1. PdFe3 [Fm-3m]: PBEsol elastic constant C12 177.3 GPa, elastic constant C44 101.3 GPa
2. face-centered cubic cobalt: LDA elastic constant C12 218.8 GPa, elastic constant C44 189.5 GPa, largest spin moment on one atom 1.472 μB, Poisson's ratio (Hill average) 0.296, longitudinal speed of sound in a polycrystal 6.623 km/s, transverse speed of sound in a polycrystal 3.562 km/s; vs experimental value: C12 = 160 GPa (298 K), C44 = 92 GPa (298 K), Poisson's ratio = 0.337 (β (fcc), 298 K); Co (P63/mmc): transverse speed of sound = 3000 m/s; Co (cubic close-packed (fcc), nanocrystalline, Fm-3m): ordered moment = 1.8 μB (film, 21.6 nm, for Co, 300 K, SQUID magnetometry); Co (hcp, P63/mmc): longitudinal speed of sound = 5798 m/s (polycrystal)
3. bcc Fe [Im-3m]: PBE elastic constant C12 146.2 GPa, elastic constant C44 98.40 GPa, largest spin moment on one atom 2.255 μB, Poisson's ratio (Hill average) 0.309, longitudinal speed of sound in a polycrystal 6.045 km/s, transverse speed of sound in a polycrystal 3.177 km/s; vs experimental value: C12 = 135.44 GPa (α, single crystal, 300 K, adiabatic), C44 = 112 GPa (bcc, extrapolated to 0 K), ordered moment = 2.175 μB (α, for Fe, 300 K, spin moment), Poisson's ratio = 0.291 (bcc), longitudinal speed of sound = 5.85 km/s (plate (bulk) velocity), transverse speed of sound = 3226 m/s (bcc, polycrystal)
4. Ni (nickel): PBEsol elastic constant C12 186.1 GPa, elastic constant C44 151.1 GPa, largest spin moment on one atom 0.676 μB, Poisson's ratio (Hill average) 0.295, longitudinal speed of sound in a polycrystal 6.356 km/s, transverse speed of sound in a polycrystal 3.426 km/s; vs experimental value: C12 = 150 GPa (fcc, single crystal), C44 = 122 GPa (single crystal, 298 K, zero magnetic field), ordered moment = 0.6 μB (fcc, for Ni, 0 K, neutron diffraction), Poisson's ratio = 0.31 (fcc, 298 K), longitudinal speed of sound = 6.04 km/s (polycrystal, 295 K), transverse speed of sound = 2.96 km/s (293 K, isotropic solid)
5. TiCo2Al [P4/mmm, no. 123]: PBE elastic constant C12 87.55 GPa, elastic constant C13 131.1 GPa, elastic constant C33 252.1 GPa, elastic constant C44 105.7 GPa, largest spin moment on one atom 0.525 μB, Poisson's ratio (Hill average) 0.277; vs experimental value: TiCo2Al (Fm-3m): ordered moment = 0.35 μB (for Co)
6. Heusler MnNi2Sn [Fm-3m]: PBE elastic constant C12 134.5 GPa, elastic constant C44 80.03 GPa, largest spin moment on one atom 3.547 μB, Poisson's ratio (Hill average) 0.382
7. MnCo2Ge [Fm-3m, no. 225]: PBEsol elastic constant C12 186.7 GPa, elastic constant C44 144.0 GPa, largest spin moment on one atom 2.906 μB, Poisson's ratio (Hill average) 0.304, longitudinal speed of sound in a polycrystal 6.397 km/s, transverse speed of sound in a polycrystal 3.397 km/s; vs experimental value: ordered moment = 3.25 μB (for Mn, XMCD)
8. CsCl-type VFe: LDA elastic constant C12 249.1 GPa, elastic constant C44 72.34 GPa, largest spin moment on one atom 0.664 μB, Poisson's ratio (Hill average) 0.413, longitudinal speed of sound in a polycrystal 6.466 km/s, transverse speed of sound in a polycrystal 2.494 km/s; vs experimental value: ordered moment = 1.14 μB (CsCl type, ordered, for Fe, approximate, derived from sublattice moments of 80% ordered sample)
9. CrHfCN [P4/mmm, no. 123]: PBEsol elastic constant C12 179.9 GPa, elastic constant C13 102.9 GPa, elastic constant C33 485.0 GPa, elastic constant C44 131.9 GPa, largest spin moment on one atom 1.984 μB, Poisson's ratio (Hill average) 0.228
10. Hf2SnSiO8 [I-4m2, no. 119]: PBEsol (remark: doubtful: two programs disagree under PBEsol) elastic constant C12 114.6 GPa
11. Ni3Ga [Pm-3m], on the lattice of Ni3Si: PBE elastic constant C12 212.1 GPa, elastic constant C44 144.6 GPa, largest spin moment on one atom 0.259 μB, Poisson's ratio (Hill average) 0.330, longitudinal speed of sound in a polycrystal 6.254 km/s, transverse speed of sound in a polycrystal 3.152 km/s; vs experimental value: unstrained Ni3Ga (Pm-3m): C12 = 123.2 GPa (rectangular parallelepiped resonance), C44 = 107.5 GPa (rectangular parallelepiped resonance)
12. CoPd3 [Pm-3m]: BLYP elastic constant C12 122.9 GPa, elastic constant C44 67.66 GPa, largest spin moment on one atom 2.115 μB, Poisson's ratio (Hill average) 0.352, longitudinal speed of sound in a polycrystal 4.426 km/s, transverse speed of sound in a polycrystal 2.113 km/s; vs experimental value: CoPd3 (alloy, Fm-3m): ordered moment = 2 μB (for Co, neutron diffuse scattering)
13. NiO (nickel oxide) [F-43m, no. 216]: LDA elastic constant C12 185.5 GPa, elastic constant C44 34.26 GPa, largest spin moment on one atom 0.960 μB, Poisson's ratio (Hill average) 0.456; vs experimental value: NiO (Fm-3m): ordered moment = 1.698 μB (for Ni, 300 K, neutron powder diffraction); NiO (trigonal, R-3m): Poisson's ratio = 0.278 (single crystal, 296 K, Hill average from single-crystal constants, ultrasonic pulse)
14. MnCoS [F-43m, no. 216]: LDA elastic constant C12 162.5 GPa, elastic constant C44 20.25 GPa, largest spin moment on one atom 3.540 μB, Poisson's ratio (Hill average) 0.442, longitudinal speed of sound in a polycrystal 5.621 km/s, transverse speed of sound in a polycrystal 1.809 km/s
15. MnZn [Pm-3m, no. 221]: LDA elastic constant C12 158.7 GPa, elastic constant C44 143.2 GPa, largest spin moment on one atom 2.672 μB, Poisson's ratio (Hill average) 0.340; vs experimental value: Mn0.50Zn0.50 (alloy, β1, CsCl type, Pm-3m): ordered moment = 3.4 μB (for Mn, canted, total Mn moment, neutron diffraction)
16. VMn2Tl [Fm-3m]: PBEsol (remark: doubtful) elastic constant C12 105.3 GPa, elastic constant C44 39.79 GPa, largest spin moment on one atom 2.868 μB, Poisson's ratio (Hill average) 0.406, longitudinal speed of sound in a polycrystal 3.713 km/s, transverse speed of sound in a polycrystal 1.476 km/s